DFT results

We ran PBEsol on Sc4ZrCd5 (P4/mmm) and found that its E_form is -0.28 eV per atom.
When CsK3S2 (Ibam) is calculated with HSE06, the E_form is -1.10 eV per atom.
We ran LDA on CuSeF (C2/m) (remark: doubtful: it includes the strain energy of another functional's geometry) and found that its E_form is -0.67 eV per atom.
When Ti2TaRu (Ama2) is calculated with HSE06 (remark: doubtful: it includes the strain energy of another functional's geometry), the E_form is -0.32 eV per atom.
We ran HSE06 on ZrRuSi (Ima2) and found that its E_form is -1.12 eV per atom.
When Y3SnN (Pm-3m) is calculated with SCAN (remark: doubtful: it includes the strain energy of another functional's geometry), the E_form is -1.23 eV per atom.
We ran HSE06 on Pt2NiAgTi8 (P2/m) (remark: doubtful: it includes the strain energy of another functional's geometry) and found that its E_form is -0.32 eV per atom.
When NiHf (R-3m) is calculated with r2SCAN+rVV10 (remark: doubtful: it includes the strain energy of another functional's geometry), the E_form is -0.13 eV per atom. Experiment gives NiHf (Cmcm) a formation enthalpy of -96.7 kJ/mol (by direct synthesis calorimetry).
We ran HSE06 on CsNa2Bi (R-3m) and found that its E_form is -0.43 eV per atom.
We ran r²SCAN on Sr2Tl2Se5 (Ima2) and found that its E_form is -1.09 eV per atom.
When V6O (P-31m) is calculated with r²SCAN, the E_form is -0.49 eV per atom.
When Lu6O3N2 (C2/m) is calculated with SevenNet-l3i5 (machine-learned potential), the E_form is -2.30 eV per atom.
When GeSi3 (Pmmn) is calculated with PBEsol, the E_form is 0.01 eV per atom.
When Ta6Nb6PdPt3 (R3) is calculated with r²SCAN, the E_form is -0.39 eV per atom.
When Li2CaNb2O7 (I4/mmm) is calculated with r²SCAN, the E_form is -2.95 eV per atom.
We ran PBEsol on BaMg5Ni2 (Immm) and found that its E_form is -0.06 eV per atom.
When KBe4As3 (P4/mmm) is calculated with r2SCAN+SOC (remark: doubtful: it includes the strain energy of another functional's geometry), the E_form is -0.36 eV per atom.
We ran TM on Pb3Sb2O8 (C2/m) (remark: doubtful: it includes the strain energy of another functional's geometry) and found that its E_form is -1.32 eV per atom.
When CaLu2ZrO6 (R3) is calculated with HSE06, the E_form is -3.56 eV per atom.
We ran PBEsol on Ta3Nb2Pt (Cmmm) and found that its E_form is -0.26 eV per atom.
When V2FeGaN (P4/mmm) is calculated with LDA (remark: doubtful: it includes the strain energy of another functional's geometry), the E_form is -0.69 eV per atom.
We ran r²SCAN on FeSi-type RuGe and found that its E_form is -0.27 eV per atom.
We ran PBEsol on Mg3In2Sn3 (Immm) and found that its E_form is -0.12 eV per atom.
When HgZnSe2 (Pmc2_1) is calculated with PBEsol, the E_form is -0.43 eV per atom.
When Bi3Se4 (R-3m) is calculated with HSE06 (remark: doubtful: it includes the strain energy of another functional's geometry), the E_form is -0.28 eV per atom. In experiments on it, the formation enthalpy is -204.5 kJ/mol (powder, 298 K, EMF of concentration cells).
We ran vdW-DF on HfTiAg (I4mm) (remark: doubtful: it includes the strain energy of another functional's geometry) and found that its E_form is -0.05 eV per atom.
When Gd3Ni6Ge2 (Im-3m) is calculated with PBE+U, the E_form is -0.52 eV per atom.
When NbRh2Co (P4/mmm) is calculated with LDA, the E_form is -0.43 eV per atom.
When VRh3 (P6_3/mmc) is calculated with BLYP (remark: doubtful: it includes the strain energy of another functional's geometry), the E_form is -0.34 eV per atom.
We ran optPBE-vdW on MnPt7 (Cmmm) (remark: doubtful: it includes the strain energy of another functional's geometry) and found that its E_form is -0.13 eV per atom.
When Ru3PtPdNi7 (Pmmm) is calculated with PBEsol, the E_form is 0.17 eV per atom.
When In4P2BiSb (Pmm2) is calculated with AM05, the E_form is -0.05 eV per atom.